DFT results

* In₄NPAs₂ in P3m1, no. 156: GFN1-xTB (tight binding) bulk modulus K 57 GPa
* AgNiY₂ in Amm2, no. 38: HSE06 volume 22.6 Å³ per atom
* BaTeO₃ (barium tellurite) in P2₁/m, no. 11: LDA computed min. direct gap 2.778 eV [lab value: smallest direct gap 3.8 eV (powder, diffuse reflectance)]
* ScTlF₆ in R3̄, no. 148, P = 20 GPa: r2SCAN volume 11.3 Å³ per atom
* In₂Sn₂Te₅ in P3̄m1, no. 164: HSE06 computed bandgap 0.00 eV
* NiCo₃V₂ in Cmmm, no. 65: r2SCAN longest Ni bond length in the first coordination shell 2.482 Å
* rock-salt sodium fluoride in Fm3̄m, no. 225: HSE06+BSE Eb (lowest direct exciton) 1.814 eV, lowest bright exciton energy 6.821 eV, refractive index at 589 nm including excitonic effects 1.416 [lab value: exciton binding energy 800 meV (Frenkel exciton), refractive index 1.325 (NaCl structure, at 589 nm, 298 K)]
* Ag₈Re in I4/mmm, no. 139: HSE06 total magnetic moment per atom 0.39 μB/atom
* CaCuMnGe2 in I-4m2: PET-OMat-S (machine-learned potential) c44 45.36 GPa, ν (Hill average) 0.257, speed of sound (longitudinal, polycrystalline) 4.729 km s⁻¹, transverse elastic wave velocity in the polycrystal 2.705 km s⁻¹, θD from elastic constants 340.6 K
* BaSr2Bi2 in P-3m1, on the lattice of BaSr2Sb2: HSE06 (remark: doubtful: two programs disagree under PBEsol) computed bandgap 1.51 eV
* Cd₃SSe₂ in P3m1, no. 156: MACE-MPA-0 (machine-learned potential) (remark: without LO-TO splitting) top zone-centre optical mode 262 cm-1
* HgSrF₄ in P4/mmm, no. 123: PBEsol volume 15.1 Å³ per atom
* InGaV2O8 in C2/m: PBEsol bulk modulus K 92 GPa
* Hg₂CdTe₃ in I4̄m2, no. 119: r2SCAN computed bandgap 0.00 eV
* MgHg2S3 in Cc, +3.6% uniaxial strain along [010]: HSE06 computed bandgap 1.51 eV
* YScAl4 in F-43m: N12 (remark: without LO-TO splitting) top zone-centre optical mode 432 cm-1